First-principles data

Crystal; Space group; Theory; Result; measured
omega-phase titanium; -; r2SCAN; "unscreened plasma energy of free electrons 2.85 eV; lowest plasmon 8.99 eV; sunlight absorbed by an opaque piece 41 %; daylight through a 10 nm film 17 %; width of hyperbolic range 0.00 eV; mean interband ε2 from 800 to 2500 nm 41"; Ti (P63/mmc): plasma energy 2.52 eV (Drude fit by eye to infrared optical constants)
FeIn2Te4; I-42m; r²SCAN+rVV10 shifted to the HSE06 gap; "refractive index at 589 nm (across c) 3.57; refractive index at 589 nm (along c) 3.72"; -
zinc gallium telluride; P-42m; r²SCAN+rVV10 shifted to the HSE06 gap; "refractive index at 589 nm (across c) 3.46; refractive index at 589 nm (along c) 3.50"; -
Gd2IrPb; P4/mmm; r2SCAN; volume 24.6 Å³/atom; -
MnFe3Nb8O24; P1; r²SCAN+U; "electrons per atom (filled shells, Mn 3d) 5.1; band centre from the valence band top (filled shells, Mn 3d) -2.80 eV; electrons per atom (filled shells, Fe 3d) 6.1; band centre from the valence band top (filled shells, Fe 3d) -3.45 eV; electrons per atom (filled shells, Nb 4d) 2.5; band centre from the valence band top (filled shells, Nb 4d) -5.44 eV"; -
MgPtZn; P-6m2; r2SCAN; "permittivity at 633 nm (ε1) -3.7; permittivity at 633 nm (ε2) 17"; -
Nb2PdSe4S2; C2/m; r²SCAN+rVV10; "absorption of a small sphere in water (400 to 700 nm) 9.3 μm²/μm³; absorption of a small sphere in water (700 to 1350 nm) 4.9 μm²/μm³"; -
Rb2Ni3Se4; Fmmm; HSE06; "calculated least direct gap 2.08 eV; calculated band gap with spin-orbit coupling 1.74 eV"; -
Hf2N2S; P63/mmc; r2SCAN; "bulk over shear modulus 2.29; longitudinal sound speed 5.40 km/s; transverse sound speed 2.84 km/s; mean sound speed 3.18 km/s; Debye temperature 390 K; minimum lattice thermal conductivity 1.1 W/(m K)"; -
CrMn2ZnN; P4/mmm; r2SCAN; "electrons per atom (filled shells, Cr 3d) 5.1; band centre from the Fermi level (filled shells, Cr 3d) -2.29 eV; electrons per atom (filled shells, Mn 3d) 5.6; band centre from the Fermi level (filled shells, Mn 3d) -3.00 eV; electrons per atom (filled shells, Zn 3d) 10; band centre from the Fermi level (filled shells, Zn 3d) -7.43 eV"; -
Ca2YIn; P4mm; r2SCAN; "field gradient Vzz (Y) -0.15 ×10²¹ V/m²; field gradient's asymmetry (Y) 0.05; field gradient Vzz (In) -6.94 ×10²¹ V/m²; field gradient's asymmetry (In) 0.00; quadrupole coupling size (In) 130 MHz; highest NQR line (In) 21.6 MHz"; -
Ca2Rh2In; Immm; r2SCAN; "wavelength (dip in reflectance) 400 nm; reflectance (dip in reflectance) 48 %"; -